1. α-quartz SiO2 (P3221, No. 154), C(O)-C(O) complex, charge +1, spin 1/2, about C1 symmetry, nucleus: C with 1 C at 1.30 Å and 2 Si at 1.82 to 1.88 Å, part of the defect, 1.3 Å from the atom with the most spin: PBEsol on HSE06 geometries (remark: this charge is never the stable one) isotropic HFCC for ¹³C -12.1 MHz, anisotropic ¹³C HFC A_aniso (A∥ = A_iso + 2A_aniso) 22.9 MHz, net unpaired spin inside the atomic Voronoi polyhedron 0.216 electrons
2. monoclinic InGaZnO4 (P2/m, No. 10), V(In), with its cations ordered, on the In site with 6 O neighbours at a mean 2.19 Å, net spin 1 μB at charge 0 and 2 μB at charge -1, in a metastable form at charge 0: DD-r2SCAN (remark: may be a broken-symmetry spin state; one charge is never the lowest (negative U); from an extrapolated curve; such values missed their lab check) reorganization energy in charge state 0, from the optimized geometry of charge state -1 1.32 eV, dimensionless Huang–Rhys coupling constant S for the defect relaxing in charge state 0 from its charge -1 geometry 44
3. F-bearing a-Al2O3 + 3.6 HF(ads)/nm² in a rearranged geometry, 1.11 nm² cell: HSE06//r2SCAN+rVV10 (remark: a rebuilt layer, which a real surface needn't reach; one patch of a glass that a learned potential made) vacuum-level shift ΔE_vac from the unmodified surface, with the slab-interior potential as reference -0.11 eV
4. amorphous Si3N4 with 4.3 NH2 and 4.3 NH per nm², etch step (*N)3Si(NH2) + HF(g) + H2O(g) → (*N)2SiF(NH2) + *NH + H2O(g) (HF breaking the Si-N back bond, with H2O as the proton's relay), at the Si that starts bonded to N at 1.72, N at 1.75, N at 1.77 and N at 1.77 Å, whose 1.77 Å bond breaks, 1.16 nm² cell: transition-state theory on rev-vdW-DF2//r2SCAN+rVV10 (remark: r2SCAN+rVV10 missed its lab check on barriers; a lower path may exist; its edge-sharing tetrahedra may be unusually reactive; one patch of a glass that a learned potential made; one site of one small amorphous model; the surface is metastable, as it has a lower form) log10 of the rate constant in s⁻¹ for passage from the adsorbed state through the TS at 25 °C -15.2, log10 of the rate constant in s⁻¹ for passage from the adsorbed state through the TS at 250 °C -2.9, log10 of the rate constant in s⁻¹ for passage from the adsorbed state through the TS at 600 °C 3.7
5. amorphous InGaZnO_x (In/Ga/Zn molar ratio 1/1/2), In atom (bonded to 6 O; 3.95 Å from the defect) at an O vacancy (charge +2; the missing O was bonded to 3 In and 1 Zn; nearest metals In at 2.1 Å, In at 2.2 Å, Zn at 2.4 Å, In at 2.8 Å and Zn at 3.5 Å): DFT (r2SCAN) (remark: not checked against measurements; a learned potential made the glass; includes a lasting rearrangement of the glass; without the cell's charged background, about 0.2 eV higher per unit of positive charge; with the core hole its sign may differ) initial-state chemical shift of the In 1s binding energy from its mean in the defect-free film -0.36 eV, In 1s binding energy shift without final-state effects, relative to the same atom in the absence of the defect -0.18 eV
6. cubic Au (Fm-3m, No. 225), freestanding 1.24 nm thick membrane with (100) surface orientation, made, 6 atomic layers, 300 K, current along [011]: PBEsol on rescaled r2SCAN geometries (remark: not checked against measurements) ballistic-limit G/W (chemical potential shift Δμ = -0.2 eV) 13.5 G₀/nm, ballistic-limit G/W (chemical potential shift Δμ = -0.1 eV) 13.5 G₀/nm, ballistic-limit G/W (chemical potential shift Δμ = +0.1 eV) 13.8 G₀/nm, ballistic-limit G/W (chemical potential shift Δμ = +0.2 eV) 14.2 G₀/nm
7. the reaction Al(C2H5)2* + NiCl2* → Al(C2H5)2Cl* + NiCl* on Al/Ni-terminated NiAl(110): optB88-vdW//rev-vdW-DF2 (remark: the same calculation in rev-vdW-DF2 missed its lab check; the saddle is only one stage's, and another may be higher; DFT didn't follow the whole path) transition-state energy relative to the separately adsorbed reactants 0.16 eV
8. cyclo[CH2CH2CH2CH2CHCH] adsorbed on Si-terminated C49-TiSi2(021) (axes a < c < b): optB88-vdW//rev-vdW-DF2 (remark: the same calculation in rev-vdW-DF2 missed its lab check on binding energies) ΔG of adsorption at 200 °C and a pressure of 10 Pa, harmonic adsorbate model 0.19 eV, ΔG of adsorption at 300 °C and a pressure of 10 Pa, harmonic adsorbate model 0.47 eV, ΔG of adsorption at 400 °C and a pressure of 10 Pa, harmonic adsorbate model 0.75 eV
9. a single W adatom on W(110) under 1.5% of biaxial compression: r2SCAN+rVV10 d_min(adatom–W) at the saddle point of the lowest-energy hopping path 2.39 Å, perpendicular height at the transition state for the most favourable hop, referenced to the clean surface's highest atom 1.89 Å, q_Bader at the saddle point of the easiest hop -0.14 e, abs(m_s) of the adatom from Hirshfeld partitioning, saddle point of the lowest-barrier hop 0.00 Bohr magnetons
10. vacuum-separated Hf0.5Zr0.5O2 (001) slab containing 6 cation layers and constructed from the monoclinic structure (space group P21/c), Hf and Zr in alternate planes, with 1 × (O replaced by NH) on each face per 27 Å² cell: one-shot HSE06 on r2SCAN+rVV10 orbitals and geometries (remark: not checked against measurements; sensitive to the arrangement of H; the k-mesh can miss a band edge) electron affinity χ referenced to the bulk CBM on the side with the higher vacuum level 1.97 eV, χ (bulk CBM, lower-E_vac side) 1.85 eV
11. Ru(0001) slab with an ordered (2×2) overlayer of O adatoms in threefold hcp positions (¼ monolayer), surface Ru atom (bonded to H, O and 9 Ru; 1.1 Å below the adsorbate-free surface's top heavy atom; one of 2 alike) beside reacted HI (split into I (on Ru) and H (on Ru)), coverage 0.99 per nm²: RPBE ΔSCF on r2SCAN+rVV10 geometries (remark: its lab check passed, but had no case like this; other products may be lower) Ru 3d5/2 core-level binding energy (CLBE, Fermi-level reference, aligned to one measured peak) 280.07 eV, XPS chemical shift of Ru 3d5/2 from the substrate component 0.07 eV
12. hydrogen interstitial (H_i) in a-In-Ga-Zn-O with In:Ga:Zn = 1:3:6, 154-atom sample no. 4, Fermi level at the conduction band minimum, against ½H2: hybrid DFT (HSE06) (remark: a learned potential made the glass; the activation energy is too high, to judge by measurements) E_f + E_m (lowest formation energy, long-range migration barrier), q = +1 0.41 eV
13. the reaction Rh(cod)(Cp)* → Rh(cyclo[CH2CH2CHCHCH2CHCHCH])(Cp)* + H* on Rh(111) precovered with 10.2 H per nm², 1.57 nm² cell, cod: 1,5-cyclooctadiene: harmonic transition-state theory on RPBE//rev-vdW-DF2 (remark: may be too fast, as any rise to the separated fragments isn't counted; the reactant is unbound in this method, so this means little) log10(k_1/s⁻¹), forward step, T = 200 °C 7.5, log10(k_1/s⁻¹), forward step, T = 300 °C 8.6, log10(k_1/s⁻¹), forward step, T = 400 °C 9.3
14. H2O/TaC(100), clean surface, coverage 0.78 per nm², intact: rev-vdW-DF2 shortest bond length between an O atom of the adsorbate and an Ta atom of the surface 2.36 Å
15. neutral complex [MnO3(OH)] in water, tetrahedral, singlet: ωB97M-V/SMD//B3LYP-D4 with no outer waters min. WBI(Mn=O) 1.59, Mn–O(oxo) Wiberg bond order (max.) 1.60, Wiberg bond order of the Mn–hydroxide bond 0.76
16. 2×1-reconstructed Si(001), otherwise H-terminated, reaction Ge2H6(g) → GeH3* + GeH3* (dissociative adsorption; GeH3 goes to the Si atom and GeH3 to the Sb atom) at the two atoms of one dimer (bare Si and bare Sb), 2.36 nm² cell: r2SCAN+rVV10 (remark: other bonds change too; the surface rearranged as it relaxed) zero-point correction to the activation barrier, from the start of the path -0.06 eV, ZPE(TS) − ZPE(separated reactants) -0.05 eV, zero-point energy correction to the reaction energy from the separated reactants to the product 0.00 eV
17. hydroxylated m-HfO2(-111) with terminal and bridging OH coverages of 2.3 and 2.3 nm⁻², C atom (bonded to H, N and 2 C; one of 2 alike) of intact adsorbed SiH3(NiPr2), coverage 0.76 per nm²: r2SCAN+rVV10 C–H bond length 1.09 Å, C–N bond length 1.49 Å, lower end of the C–C bond-length range 1.52 Å, d_max(C–C) 1.53 Å, Δz above the uppermost heavy atom of the adsorbate-free surface 2.4 Å
18. monoclinic Ga2O3, Cr(Ga), charge 0, spin 3/2, on the Ga site with 6 O at a mean 2.00 Å, about Cs symmetry, nucleus: Cr with 6 O at 1.96 to 2.04 Å, part of the defect and with the most spin: DD-PBE0 on HSE06 geometries net unpaired spin inside the atomic Voronoi polyhedron 2.859 electrons
19. bixbyite In2O3 (Ia-3), vacancy of In, charge 0, spin 1/2, on the In site with 6 O at a mean 2.19 Å, about C2 symmetry, nucleus: In with 6 O at 2.10 to 2.31 Å, 4.47 Å from the atom with the most spin, mean of 2 alike: PBEsol on HSE06 geometries (remark: the isotropic part lacks core polarization) isotropic hyperfine coupling constant a_iso for ¹¹⁵In -5.12 MHz, ¹¹⁵In anisotropic HF coupling A_aniso (A∥ = A_iso + 2A_aniso) 0.13 MHz
20. HfF4 adsorbate on the clean (110) surface of molybdenum, coverage 0.89 per nm², intact: r2SCAN+rVV10 slab deformation energy 0.28 eV, adsorbate distortion energy 2.75 eV, interaction energy of adsorbate and substrate frozen in their adsorbed geometries -5.04 eV, non-local van der Waals contribution to the adsorption energy -0.44 eV, change in zero-point energy upon adsorption 0.02 eV, ω_max of the adsorbate (harmonic) 634 cm⁻¹
21. orthorhombic Si2N2O (Cmc21, No. 36), V(Si), charge -1, spin 1/2, about C1 symmetry, nucleus: O with 2 Si at 1.62 to 1.63 Å, 2.64 Å from the atom with the most spin: DD-PBE0 on HSE06 geometries (remark: this charge is never the stable one) ¹⁷O isotropic hyperfine coupling constant -7.20 MHz, A_dip(¹⁷O) (A∥ = A_iso + 2A_dip) -6.11 MHz, oxygen-17 quadrupole coupling constant (QCC) -5.29 MHz, net unpaired spin inside the atomic Voronoi polyhedron 0.032 electrons
22. an adlayer of atomic I on Cu(111), 0.9 nm² cell: RPBE//rev-vdW-DF2 mean energy of formation per adsorbate from I2(g) at 7.8 per nm² -0.73 eV
23. a-InZnO (In:Zn = 1:3), O atom (bonded to 3 In and 1 Zn; 2.91 Å from the defect) at an O vacancy holding two H (charge 0; as two H on metals; the missing O was bonded to 1 In and 3 Zn; nearest metals Zn at 1.9 Å, Zn at 2.1 Å, Zn at 2.2 Å, In at 2.3 Å and Zn at 3.0 Å): DFT (r2SCAN) (remark: such values missed their lab check; a learned potential made the glass) ¹⁷O C_Q -1.91 MHz, EFG asymmetry parameter η 0.47
24. In/Ta co-substituted anatase TiO2 with 1 In and 1 Ta on the Ti sublattice per 8 f.u., lowest arrangement found, stress-free, space group P2, the ideal anatase cell's axes a ≤ b, single domain at 0 K and fixed strain: DFT-PBEsol (remark: the same calculation in r2SCAN+rVV10 missed its lab check; a very soft mode makes the permittivity uncertain along one axis; functionals disagree over twofold along one direction; functionals disagree on whether it's polar; the cell is polar, so this may be a frozen ferroelectric's response; its symmetry isn't settled) static relative permittivity ε_r (lowest principal value) 21.5, intermediate principal value of the static permittivity tensor 211, largest eigenvalue of the static dielectric tensor 258
25. isolated neutral Mo–Rh atom pair, lowest electronic state found, head-on collision, by centre-of-mass energy: scalar-relativistic ωB97M-V (remark: not checked against measurements) minimum approach distance at an energy of 1 eV 1.738 Å, minimum approach distance at an energy of 3 eV 1.660 Å, minimum approach distance at an energy of 10 eV 1.517 Å, minimum approach distance at an energy of 30 eV 1.343 Å, minimum approach distance at an energy of 100 eV 1.120 Å, minimum approach distance at an energy of 300 eV 0.907 Å
26. Si, Sn(Si)-Pt(Si) complex, net spin 0 μB at charge +2 and 1 μB at charge +1: HISS + one-dimensional multiphonon theory with HSE06 coupling (remark: the carrier changes its orbital on the way; such values missed their lab check badly, and real capture can be far faster) direct multiphonon hole capture cross-section at 300 K, charge state +1 3.5e-16 cm²
27. zinc blende AlN co-doped with 8.33% Ca and 8.33% Ge on the cation sites, stress-free, one quasi-random Al40Ca4Ge4N48 cell: r2SCAN+rVV10 (remark: not checked against measurements) ΔE relative to wurtzite 31.8 meV per formula unit
28. ZnO, N(O)-In(Zn) complex, charge 0, atom: Zn with 1 N at 1.93 Å and 3 O at 1.99 to 2.00 Å, 1.9 Å from the defect: PBEsol ΔSCF on r2SCAN geometries (remark: such values missed their lab check, which had only other elements) binding-energy shift of the Zn 2p photoemission peak from its position in the defect-free material -0.38 eV
29. gas-phase reaction Hf(CH3)2Cp2 + SiH3OH → Hf(OSiH3)(CH3)Cp2 + CH4, second reactant: a molecular model of a lone silanol, in its smallest model; surface modeled: silica: ωB97X-D3(BJ) length of the newly formed Hf–O bond in the first product 1.98 Å, Mayer bond index for the Hf-O bond formed in the first product 0.94, first product's Hirshfeld charge on hafnium 0.59 e, distance between the newly bonded H and C atoms in the second product 1.10 Å, Mayer bond order of the new H-C bond in the second product 1.00
30. amorphous SiO2 containing one OH for every six silicon atoms (simulated as Si36O75H6), reaction Si-OH + H2 → Si-H + H2O of one molecule with one Si-OH bond, at one 1.61 Å bond picked as typical, with the attacked Si bonded to 4 O, and the leaving O to 1 H and 1 Si at an angle of 127° to the bond: r2SCAN on r2SCAN+rVV10 geometries (remark: barely checked against measurements; the glass is a bond-switching model; probably about 0.2 eV too low, to judge by coupled cluster on molecules) energy of the activated complex relative to the free gas and the bare glass 2.50 eV, activation energy E_a from the lowest-energy pre-reaction state at the bond 2.53 eV
31. the gas-phase dissociative ionization e⁻ + LaMeCl2 → LaMeCl⁺ + Cl + 2 e⁻: PBE0-D3(BJ)//ωB97X-D3(BJ) (remark: not checked against measurements) reaction threshold energy from thermochemistry at 0 K 10.82 eV
32. ZrSi2 (Cmcm): DFT-PBEsol a 3.674 Å, length of lattice vector b 14.5726 Å, lattice parameter c 3.6561 Å [experimental value: a = 3.72, b = 14.76, c = 3.67 Å (diffraction, on the paper's own axes)]